Comparing methods with experiment: longitudinal speed of sound

### alpha-quartz GeO2 (P3121)
| source | value | notes |
|---|---|---|
| rigid-ion Morse (force field) | 3.306 km/s | calculated |
| PET-MAD-S 1.6 (machine-learned potential) | 4.176 km/s | calculated |
| r2SCAN | 4.27 km/s | calculated |
| PBE | 4.239 km/s | calculated |
| PBEsol | 4.059 km/s | calculated |
| measured | 4.1 km/s | α-quartz, polycrystal |

### Cu2O (Pn-3m)
| source | value | notes |
|---|---|---|
| r2SCAN | 4.698 km/s | calculated |
| WC | 4.634 km/s | calculated |
| PBEsol | 4.683 km/s | calculated |
| PBE | 4.533 km/s | calculated |
| LDA | 4.845 km/s | calculated |
| measured | 4.5 km/s | single crystal |

### zinc-blende CuCl
| source | value | notes |
|---|---|---|
| r2SCAN | 4.023 km/s | calculated |
| LDA | 4.425 km/s | calculated |
| PW91 | 3.94 km/s | calculated |
| PBE | 3.924 km/s | calculated |
| PBEsol | 4.171 km/s | calculated |
| measured | 3.512 km/s | zincblende, Hill average from single-crystal stiffnesses, ultrasonic pulse |

### diamond (C)
| source | value | notes |
|---|---|---|
| LDA | 18.18 km/s | calculated |
| r2SCAN | 18.3 km/s | calculated |
| PBEsol | 18.03 km/s | calculated |
| PET-OMat-S (machine-learned potential) | 17.59 km/s | calculated |
| PBE | 17.94 km/s | calculated |
| measured | 18350 m/s, or 18.35 km/s | diamond, 293 K |
| measured | 18000 m/s, or 18 km/s | diamond |
| measured | 18200 m/s, or 18.2 km/s | diamond, natural diamond |
| measured | 18.1 km/s | diamond, 298 K |

### Mg10Si3O14(OH)4 (Pnnm)
| source | value | notes |
|---|---|---|
| r2SCAN | 9.27 km/s | calculated |
| measured | 9.23 km/s | superhydrous B, Hill average of single-crystal elastic constants |

### hexagonal close-packed Zr
| source | value | notes |
|---|---|---|
| BEEF-vdW | 4.73 km/s | calculated |
| PBE | 4.635 km/s | calculated |
| r2SCAN | 4.83 km/s | calculated |
| PBEsol | 4.576 km/s | calculated |
| LDA | 4.52 km/s | calculated |
| measured | 4650 m/s, or 4.65 km/s | hexagonal, 298 K |
| measured | 4.695 km/s | polycrystal, 298 K, ultrasonic |
| measured | 4.77 km/s | ultrasonic |
| measured | 4.7 km/s | - |

### zircon (ZrSiO4)
| source | value | notes |
|---|---|---|
| PBEsol | 8.76 km/s | calculated |
| r2SCAN | 8.947 km/s | calculated |
| HSE06 | 8.941 km/s | calculated |
| SevenNet-0 (machine-learned potential) | 8.493 km/s | calculated |
| LDA | 8.918 km/s | calculated |
| measured | 8.935 km/s | zircon, single crystal, 298 K, Hill average from single-crystal elastic constants, ultrasonic pulse |

### hcp Co (P63/mmc)
| source | value | notes |
|---|---|---|
| PBEsol | 6.548 km/s | calculated |
| PBE | 6.27 km/s | calculated |
| r2SCAN | 5.943 km/s | calculated |
| LDA | 6.771 km/s | calculated |
| rVV10 | 6.32 km/s | calculated |
| measured | 5.73 km/s | 298 K |
| measured | 5.88 km/s | 293 K |
| measured | 5798 m/s, or 5.798 km/s | hcp, polycrystal |
| measured | 5.827 km/s | 298 K |

### Mg2GeO4 (Pnma)
| source | value | notes |
|---|---|---|
| r2SCAN | 7.43 km/s | calculated |
| measured | 7.4 km/s | olivine structure, polycrystal, bulk density 3.97 g/cm3 |

### β-Si3N4
| source | value | notes |
|---|---|---|
| PBE | 11.21 km/s | calculated |
| PBEsol | 11.21 km/s | calculated |
| PET-OMat-S (machine-learned potential) | 11.13 km/s | calculated |
| PET-MAD-S 1.6 (machine-learned potential) | 11.18 km/s | calculated |
| r2SCAN | 11.59 km/s | calculated |
| measured | 10600 m/s, or 10.6 km/s | β, ceramic, sintered, acicular grains in fine-grained matrix |

### wurtzite BeO
| source | value | notes |
|---|---|---|
| rev-vdW-DF2 | 11.9 km/s | calculated |
| LDA | 12 km/s | calculated |
| PBE | 11.8 km/s | calculated |
| r2SCAN | 12.08 km/s | calculated |
| PBEsol | 11.84 km/s | calculated |
| measured | 11636 m/s, or 11.636 km/s | ceramic, 99.5% pure, density 2.86 g/cm3, goniometric acoustic velocity |
| measured | 12.05 km/s | bromellite, polycrystal, 298 K, ultrasonic interferometry |

### B1 MgO
| source | value | notes |
|---|---|---|
| LDA | 9.771 km/s | calculated |
| PBE | 9.432 km/s | calculated |
| LAK | 9.92 km/s | calculated |
| MS2 | 9.76 km/s | calculated |
| PBEsol | 9.579 km/s | calculated |
| measured | 9.699 km/s | rock salt, 298 K, Hill average of single-crystal elastic constants, ultrasonic pulse |
| measured | 9.661 km/s | periclase, polycrystal, 298 K, ultrasonic interferometry |
| measured | 9.67 km/s | rock salt, 300 K, Hill average of single-crystal constants, ultrasonic pulse |
| measured | 9.696 km/s | rock salt, 293 K, Hill average of single-crystal constants, resonance |

### SrY2O4 (Pnma)
| source | value | notes |
|---|---|---|
| r²SCAN, from the elastic constants | 6.31 km/s | calculated |
| r2SCAN | 6.31 km/s | calculated |
| measured | 6.175 km/s | polycrystal, 99% dense, ultrasonic pulse-echo |

### MgSiO3 perovskite
| source | value | notes |
|---|---|---|
| MACE-MPA-0 (machine-learned potential) | 10.56 km/s | calculated |
| r2SCAN | 10.99 km/s | calculated |
| SG4 | 10.7 km/s | calculated |
| rigid-ion Morse (force field) | 10.25 km/s | calculated |
| PBEsol | 10.7 km/s | calculated |
| measured | 10.94 km/s | perovskite, 298 K, isotropic average |
| measured | 10.93 km/s | perovskite, isotropic aggregate value |

### zinc-blende ZnSe (F-43m)
| source | value | notes |
|---|---|---|
| PBEsol | 4.405 km/s | calculated |
| r2SCAN | 4.487 km/s | calculated |
| PET-OMat-S+D3(BJ) (machine-learned potential) | 4.338 km/s | calculated |
| LDA | 4.522 km/s | calculated |
| PBE | 4.277 km/s | calculated |
| measured | 4.58 km/s | - |
| measured | 4.27 km/s | 298 K |
| measured | 4.37 km/s | - |

### rutile MnF2 (P42/mnm)
| source | value | notes |
|---|---|---|
| PBEsol | 5.72 km/s | calculated |
| r2SCAN | 5.88 km/s | calculated |
| LDA | 5.85 km/s | calculated |
| vdW-DF-cx | 5.63 km/s | calculated |
| vdW-DF2 | 5.66 km/s | calculated |
| measured | 5.71 km/s | rutile, polycrystal |
| measured | 5.779 km/s | rutile, 300 K, Hill average of single-crystal constants, pulse ultrasonic |
| measured | 5.777 km/s | rutile, 298 K, isotropic Hill average from single-crystal elastic constants, ultrasonic pulse |